formula, symmetry, case, theory, result, observed
C₁₁H₆ClO₃P, P1̄, at 1.5 GPa, HSE06+D3(BJ), computed minimum direct band gap 3.281 eV, -
In₂Rb₂As₂O, C2/m, -, r²SCAN, computed minimum direct band gap 1.247 eV, -
thallium hexachlorostannate, Fm3̄m, -0.75% biaxial strain in the (001) plane, HSE06@PBE, computed minimum direct band gap 3.595 eV, -
Sb7O5F11, C2, at 7.5 GPa, CAM-B3LYP, computed minimum direct band gap 7.979 eV, -
Zn₃Pb₂S₅, R3m, at 6 GPa, GW (G0W0@r2SCAN), computed minimum direct band gap 1.560 eV, -
Ge₂CdO₂I₂, C2/m, -, rVV10, computed minimum direct band gap 1.914 eV, -
delafossite AgAlO2, R-3m, -0.75% uniaxial strain along [11-20], HSE06, computed minimum direct band gap 4.160 eV; median optical transition energy E_med 6.883 eV; E_strain 0.681 meV per atom; uniaxial stress (tension positive) -2.148 GPa, -
rhombohedral double perovskite TaBiBa₂O₆, -, -, revM11, computed minimum direct band gap 8.775 eV; median optical transition energy E_med 14.05 eV, "TaBiBa2O6 (R-3): band gap = 3.2 eV (film, 40 nm, optical absorption)"
TiSnO4, I-4m2, -, r²SCAN, computed minimum direct band gap 3.139 eV, -
SnMg₄O₅, I4, -, SOGGA, computed minimum direct band gap 2.605 eV, -
gurimite (barium orthovanadate), -, -, r²SCAN, computed minimum direct band gap 4.309 eV, "optical gap = 4.0 eV (rhombohedral, fundamental absorption boundary, optical absorption)"
keatite (silicon(IV) oxide), -, -, MVS, computed minimum direct band gap 6.821 eV, "SiO2 (P42/mnm): optical gap = 8.75 eV (single crystal, 290 K, optical absorption threshold)"
Li₂NaCs₂Br₅, P1, "+3% uniaxial strain along [100], other dimensions held", HSE06, computed minimum direct band gap 5.385 eV, -
monoclinic barium bismuth oxide, C2/m, -, r2SCAN+SOC, computed minimum direct band gap 1.437 eV, -
PtCaO₃, P6₃mc, -, HSE06, computed minimum direct band gap 3.889 eV; reciprocal of the direction-averaged inverse hole effective mass 1.749 mₑ, -
tetragonal BiOBr, P4/nmm, -, LDA, computed minimum direct band gap 2.334 eV, "smallest direct gap = 3.0 eV (293 K, optical absorption)"